First-principles data

| compound | space group | case | experiment | method | volume per atom [Å^3/atom] |
|---|---|---|---|---|---|
| Cd2SeSO8 | Amm2 | superlattice with 1/1 periodicity | - | MACE-MPA-0 (machine-learned potential) | 15 |
| Ni$_6$MoNb | Pmm2 | 1/1 superlattice | - | DFT-PBE | 12 |
| PbMgSe2 | P63mc | - | - | PET-OMAD-S (machine-learned potential) | 32 |
| orthorhombic PtSi | Pnma | - | volume 14.95 Å³/atom (diffraction) | DFT-PBEsol | 15 |
| B$_4$AsPSb$_2$ | R3m | 1/1 superlattice | - | DFT-PBEsol | 15 |
| HfSTe | P3m1 | - | - | PBE+D3(BJ) | 25 |
| BiAgBa | P6$_3$/mmc | - | volume 32.17 Å³/atom (293 K, diffraction) | DFT-PBEsol | 32 |
| GeSi$_2$C$_3$ | P6$_3$mc | - | - | SCAN | 11 |
| Al4P3As | Amm2 | - | - | GFN1-xTB (tight binding) | 21 |
| Mn$_2$AsP | Pmc2$_1$ | 1/1 superlattice | - | DFT-PBEsol | 13 |
| TaNbW2Mo2 | Aem2 | 2 + 2 superlattice | - | SevenNet-l3i5 (machine-learned potential) | 17 |
| CdZnSeTe | P-4m2 | 2/2 superlattice | - | PBE+D3(BJ) | 29 |